DFT results

Compound	Space group	Case	observed	Method	Remark	Result
Pt2CdZnMg2O8	Imm2	+0.5% uniaxial strain along [010]	-	GGA-PBEsol	doubtful	static dielectric constant 10
V2Rb2Br5Cl	Amm2	-	-	r2SCAN meta-GGA	not the ground state	density 3.871 g/cm³; mean distance to the nearest neighbour 2.802 Å; lattice constant a 6.403 Å; lattice constant b 7.429 Å; lattice constant c 12.77 Å; mean distance from Br to its 2 nearest neighbours 2.645 Å
LiNa2OCl	P4/mmm	-	-	HSE06 hybrid DFT	-	calculated smallest direct gap 4.620 eV
AlNb4C2P	P-6m2	-	-	PET-MAD-S 1.6 (machine-learned potential)	-	bulk modulus 189 GPa
InBa2O3F	P4/nmm	+2% biaxial strain in the (001) plane	-	r2SCAN meta-GGA	without LO-TO splitting	highest zone-center phonon 572 cm⁻¹
SnCaSe2	R-3m	-	-	PET-OMAD-S (machine-learned potential)	-	shear modulus (Hill average) 28.40 GPa; Young's modulus (Hill average) 71.92 GPa; elastic constant C11 83.61 GPa; elastic constant C12 26.74 GPa; elastic constant C13 40.27 GPa; elastic constant C33 80.51 GPa
Zr2Co	I4/mmm	-	-	r2SCAN meta-GGA	-	density 7.136 g/cm³; mean distance to the nearest neighbour 2.796 Å; lattice constant a 3.223 Å; lattice constant c 10.81 Å; mean distance from the Zr site to its 14 nearest neighbours 3.120 Å
ScHg2CuTe4	Cm	-	-	HISS	-	calculated smallest direct gap 1.422 eV; hole mass (harmonic mean over directions) 0.312 m_e
Ge2N2O	Cmc21	+1% uniaxial strain along [010]	-	BEEF-vdW	-	energy relative to the unstrained cell 0.541 meV/atom; uniaxial stress, positive in tension 1.415 GPa
SnAu4Sc	P6/mmm	-	-	r2SCAN+SOC	-	density of states within about 0.2 eV of the Fermi level 0.387 states/eV per atom
ZnBeTe2	I-42d	-	-	MS0	-	volume 25 Å³ per atom
Mg2CoCu3	R-3m	-	-	GGA-PBEsol	-	density of states within about 0.4 eV of the Fermi level 0.871 states/eV per atom; shear modulus (Hill average) 51.66 GPa; Young's modulus (Hill average) 134.9 GPa; elastic constant C11 194.5 GPa; elastic constant C12 79.06 GPa; elastic constant C13 74.60 GPa
YHBr2	P63/mmc	+2.4% biaxial strain in the (0001) plane, other dimensions held	-	rVV10	-	energy relative to the unstrained cell 9.213 meV/atom; mean in-plane stress, positive in tension 2.604 GPa
CdCaBaS3	Cmcm	-	-	r2SCAN meta-GGA	-	volume 26 Å³ per atom
Zn2SSe	R3m	+2% biaxial strain in the (0001) plane	-	PBEsol on HSE06 bands + SOC	-	electron mobility at 300 K (mean over directions) 467.8 cm²/(V s); electron mobility at 300 K (in the strained plane, on average) 473.7 cm²/(V s); electron mobility at 300 K (normal to the strained plane) 455.9 cm²/(V s); hole mobility at 300 K (mean over directions) 55.31 cm²/(V s); hole mobility at 300 K (in the strained plane, on average) 68.77 cm²/(V s); hole mobility at 300 K (normal to the strained plane) 28.38 cm²/(V s)
Bi2S2Se	Immm	-	-	TPSSh	-	calculated smallest direct gap 1.452 eV
LaPtAs	P63/mmc	-	-	LDA (VWN)	-	calculated band gap 0.0 eV
hexagonal Sb2Te	P-3m1	+0.8% uniaxial strain along [1-100]	-	HSE06+D3(BJ)	-	density of states within about 0.2 eV of the Fermi level 0.071 states/eV per atom; energy relative to the unstrained cell 0.313 meV/atom; uniaxial stress, positive in tension 0.466 GPa
AlInPAs	P3m1	+3% shear strain between [1-100] and [0001]	-	r2SCAN meta-GGA	-	calculated smallest direct gap 1.373 eV
tetragonal hafnium dioxide	-	-2.4% biaxial strain in the (100) plane	-	revTPSS	-	energy relative to the unstrained cell 13.88 meV/atom; mean in-plane stress, positive in tension -8.493 GPa
Ga2Ti6C	P4/mmm	+2% uniaxial strain along [001], other dimensions held	-	DFT-LDA	-	density of states within about 0.2 eV of the Fermi level 1.057 states/eV per atom; energy relative to the unstrained cell 3.666 meV/atom; uniaxial stress, positive in tension 3.919 GPa
NaTe	C2/m	-	-	HSE06 hybrid DFT	-	calculated band gap 1.2 eV
Zn6TiO8	Fm-3m	+0.75% uniaxial strain along [111]	-	HISS	-	calculated smallest direct gap 4.316 eV
Pt2FeMg	P4/mmm	+0.5% biaxial strain in the (001) plane	-	r2SCAN meta-GGA	-	lowest optical phonon at the zone centre (negative if imaginary) 77.37 cm⁻¹
ZrTa2Si3C6	P3m1	-	-	r2SCAN-L	-	density of states within about 0.4 eV of the Fermi level 0.308 states/eV per atom
Pb2MnSc3	P-3m1	-	-	MACE-MPA-0 (machine-learned potential)	-	bulk modulus 62 GPa
Ga5InB2Sb8	R3m	-1% uniaxial strain along [11-20]	-	HSE06 hybrid DFT	-	calculated band gap 0.0 eV
Sn8S3SeTe4	R-3m	-	-	r2SCAN+rVV10	doubtful: it includes the strain energy of another functional's geometry	formation energy -0.4 eV per atom
AlGe2Sb	I-42d	-	-	GGA-PBEsol	-	elastic Debye temperature 296.9 K
Fe2LaC2	I4/mmm	-	-	r2SCAN meta-GGA	-	lattice constant a 3.440 Å; lattice constant c 10.41 Å; density 7.403 g/cm³; mean distance to the nearest neighbour 2.135 Å; shortest distance from C to its first shell of neighbours 1.919 Å; longest distance from C to its first shell of neighbours 1.919 Å
D03 triiron silicide	-	-1.6% uniaxial strain along [001]	unstrained Fe3Si (DO3 ordered, Fm-3m): ordered moment 1.35 μB (for Fe, polarized neutron diffraction)	MVS	-	density of states within about 0.2 eV of the Fermi level 0.742 states/eV per atom; mean Fermi velocity 3.988 10⁵ m/s; spin polarisation near the Fermi level -52.99 %; largest spin moment on one atom 2.717 μB
SnCd4Te5	I4/mmm	on the lattice of Ca4SnTe5	-	optB86b-vdW	-	density of states within about 0.2 eV of the Fermi level 0.400 states/eV per atom